| Crystal | Space group | System | Theory | Remark | Result | measured |
|---|---|---|---|---|---|---|
| GaInSeTe | R3m, rhombohedral | Bi(Se), under +1% of biaxial strain in the (0001) plane (on the ordered crystal's own axes), 1 in 7 | PBE+D3(BJ) | - | lattice constant a 4.089 Å; lattice constant c 24.74 Å; mean distance from the doped site to its 3 nearest neighbours 2.769 Å; change in volume per atom 0.184 % | - |
| Au2CuSn3 | R-3c, rhombohedral | - | PET-OMAD-S (machine-learned potential) | - | shear modulus (Hill average) 24.98 GPa; Young's modulus (Hill average) 68.28 GPa; elastic constant C11 111.4 GPa; elastic constant C12 77.56 GPa; elastic constant C13 60.02 GPa; elastic constant C33 153.2 GPa | - |
| AlGaAs2 | Cm | - | PBEsol | - | volume 23 Å³ per atom | - |
| HfS8Sn3 | P-3m1, trigonal | - | LDA | doubtful: it includes the strain energy of another functional's geometry | energy of mixing from HfS2 and SnS2 in the P-3m1 structure 55.84 meV/atom | - |
| 6H-CdI2 | P-3m1, trigonal | - | PET-MAD-S 1.6+D3(BJ) (machine-learned potential) | - | volume 36 Å³ per atom | CdI2 (P3m1): volume = 35.47 Å³/atom (diffraction) |
| GaInN8Sc6 | Fmm2, orthorhombic | - | PET-MAD-S 1.6 (machine-learned potential) | - | formation energy -1.6 eV per atom | - |
| N4Th3Y | Pm-3m, cubic | - | PET-MAD-S 1.6 (machine-learned potential) | - | shear modulus (Hill average) 82.49 GPa; Young's modulus (Hill average) 211.4 GPa; highest zone-centre vibration of the computed cell 307.9 cm⁻¹; energy of mixing from ThN and YN in the Fm-3m structure 37.83 meV/atom; Poisson's ratio (Hill average) 0.281; longitudinal speed of sound in a polycrystal 5.051 km/s | - |
| (100)-oriented NiPtSi2 surface | Pmn21, orthorhombic | 10.5 Å film | PBEsol | - | surface energy 1.9 J/m² | - |
| Sb3ScSe2Te4 | - | neutral Se(Sb) (site 1 of 3) in a sheet, 20-atom cell, from the pure elements | PBE | - | formation energy 0.9 eV | - |
| FeS | P4/nmm, tetragonal | 2D sheet, 1 layer | r2SCAN+rVV10 | - | density of states within about 0.2 eV of the Fermi level 0.434 states/eV per atom | - |
| (010)-oriented CoNiSi2 surface | Pmn21, orthorhombic | 15.4 Å film | PBEsol | - | density of states within about 0.2 eV of the Fermi level 0.548 states/eV per atom | - |
| Si6Ge3CSn2 | P1 | Sb substituting for Ge (next to 1 Ge, 1 Si and 2 Sn), 1 in 12 | RPBE | doubtful: it includes the strain energy of another functional's geometry | substitution energy 0.6 eV | - |
| (110)-oriented Li3Mg2 surface | C2/m, monoclinic | 9.1 Å film | PBE | - | surface energy 0.7 J/m² | - |
| Mg2SeTe3Zn2 | Pm, monoclinic | under +2% of biaxial strain in the (001) plane ({0001} on the underlying hexagonal axes) | LDA | - | calculated widest gap near the Fermi level 0.600 eV; calculated gap between filled and empty levels 0.600 eV | - |
| ordered CoGe0.25Si0.75 | R3, rhombohedral | Zn(Co) (next to 6 Co, 1 Ge and 6 Si), 1 in 16 | LDA | - | calculated gap between filled and empty levels 0.000 eV | - |
| GaInO4Zn | R3m, rhombohedral | F(O) (next to 1 Ga and 3 Zn), 1 in 16 | SevenNet-l3i5 (machine-learned potential) | - | substitution energy -0.4 eV | - |